C6H3F3 (C2/c): calculated and measured properties

### Volume
| source | value | notes |
|---|---|---|
| experiment | 11.65 Å³/atom | 233 K, diffraction |
| r²SCAN+D3(BJ) | 10.72 Å³/atom | calculated |
| r²SCAN+D3(BJ)+SOC | 10.71 Å³/atom | calculated |
| r²SCAN+D3(BJ)-ATM | 10.81 Å³/atom | calculated |
| rev-vdW-DF2 | 10.85 Å³/atom | calculated |
| rVV10 | 10.65 Å³/atom | calculated |
| PET-MAD-S 1.6+D3(BJ) (machine-learned potential) | 10.79 Å³/atom | calculated |
| r²SCAN+rVV10 | 10.48 Å³/atom | calculated |
| HSE06+D3 | 11.06 Å³/atom | calculated |
| HSE06+D3(BJ) | 11.3 Å³/atom | calculated |
| r²SCAN+D4 | 10.79 Å³/atom | calculated |